orthorhombic LuCoH3 in Cmcm; r2SCAN; volume: 8.6 Å3/atom
monoclinic CsTeSe3 in P21/c; r2SCAN+rVV10; volume: 33.6 Å3/atom
tetragonal Hf2Pt2Au in P4/mbm; PBE; volume: 18.9 Å3/atom
Li5Fe3S7 in R3; r2SCAN+rVV10; volume: 19.0 Å3/atom
tetragonal MnMoO4 in I41/a; r2SCAN+U; volume: 11.5 Å3/atom; vs experiment: MnMoO4 (C2/m): volume 14.23 Å³/atom (diffraction)
orthorhombic ZnAl2Te4 in Pmm2; r2SCAN+rVV10; volume: 30.7 Å3/atom
Fe2In2Cr7S16 in Pm; r2SCAN; volume: 19.2 Å3/atom
rhombohedral Li7SbO6 in R3; r2SCAN; volume: 9.2 Å3/atom; vs experiment: volume 9.05 Å³/atom (diffraction)